[DFT-PBE] Na2In2GeS6 in Cc, +2.25% uniaxial strain along [100], other dimensions held: calculated minimum direct band gap = 2.161 eV [expt.: unstrained Na2In2GeS6 (Cc): band gap = 3.17 eV (powder, 298 K, UV-vis diffuse reflectance)]
[DFT-PBEsol] InCu7O4 (indium copper oxide) in C2/m (remark: doubtful): transverse acoustic velocity v_T in polycrystalline form = 1.069 km/s